Computed values

Crystal	Symmetry	Case	Functional	Remark	net magnetic moment μ [μ_B/atom]	expt.
L12 Ni3Fe	Pm-3m	(111) surface, 8.1 Å film	vdW-DF-C09	-	1.17	-
vanadium chromium telluride VCrTe3	R-3	-	revPBE	-	1.01	-
EuS	Fm-3m	-	DFT-PBEsol	-	3.46	saturation moment per atom 3.4 μB (powder, saturation magnetization extrapolated to 0 K)
intermetallic FeCo3	Pmmm	-	DFT-PBEsol	-	1.80	-
fcc cobalt	-	-	DFT (LDA)	-	1.54	saturation moment per atom 1.7 μB (fcc, bulk phase value)
monoclinic Cr3Se4	C2/m	(001) surface, 11.4 Å film	DFT-PBE	-	1.43	-
B20 MnSi	P213	(001) surface, 9.1 Å film	DFT-PBE	-	0.78	-
cobalt nickel boride CoNiB	Ima2	-	DFT-PBE	-	0.19	-
MnGe	P213	(001) surface, 4.7 Å film	DFT-PBEsol	-	1.25	-
molybdenum (Mo)	-	film, in (110) orientation,, about 9 Å thick, with iron in place of the outermost molybdenum	DFT-PBE	-	1.26	-
Li4Mn3FeAs4O16	Pm	-	DFT-PBE	not the ground state	0.68	-
chromium monotelluride (CrTe)	-	film, in (10-10) orientation,, about 10 Å thick, with selenium in place of the outermost tellurium	r2SCAN+rVV10	-	2.00	-
Ta2VMoO6	R3	-	vdW-DF	-	0.30	-
CrNbO4	I-4m2	-	DFT (LDA)	-	0.49	-
rhombohedral chromium(III) chloride	-	2D form, number of layers: 2	r2SCAN+rVV10	-	0.75	-
intermetallic FeNi4	Immm	-	DFT (LDA)	-	0.97	Ni0.8Fe0.2 (alloy, Fm-3m): saturation moment per atom 1 μB
intermetallic Mn2Fe2Co	C2/m	-	optB86b-vdW	-	1.58	-
molybdenum cobalt silicide MoCoSi	F-43m	(110) surface, 9.7 Å thick	RPBE	-	0.00	-
ThCo2Si2	I4/mmm	(100) surface, 4.0 Å film	DFT-r2SCAN	-	0.00	-
PtNi3	C2/m	(100) surface, 8.5 Å film	DFT (LDA)	-	0.63	-
vanadium tin selenide VSnSe4	C2/m	2D form, 1 monolayer	PBE+D3(BJ)	-	0.14	-
MnNiAs	F-43m	(110) surface, 4.0 Å film	DFT-r2SCAN	-	1.52	-
intermetallic Fe2CuNi	P4/mmm	-	DFT (LDA)	-	1.54	-
L12 Fe3Pd	-	(111) surface, 6.4 Å thick	vdW-DF	-	2.18	-
alpha-titanium trichloride	-	2D form, 1 monolayer	PBE+D3(BJ)	-	0.25	-
intermetallic NiCu3	C2/m	(010) surface, 3.8 Å thick	DFT-PBEsol	-	0.09	-
tungsten manganese boride WMn2B4	Immm	(010) surface, 4.6 Å thick	DFT-r2SCAN	-	0.66	-
tungsten vanadium molybdenum oxide WV2MoO10	P-4	2D form, number of layers: 2	vdW-DF-C09	-	0.14	-
iron (Fe)	-	film, in (110) orientation,, about 8 Å thick, with ruthenium in place of the outermost iron	DFT (LDA)	-	1.29	-
intermetallic MnZn	Pm-3m	(110) surface, 6.2 Å thick	DFT-PBEsol	-	1.67	-
brucite-type H2FeO2	-	2D form, number of layers: 2	r2SCAN+rVV10	-	0.80	-
L12 MnPt3	Pm-3m	(111) surface, 6.8 Å thick	LDA (VWN)	-	1.11	-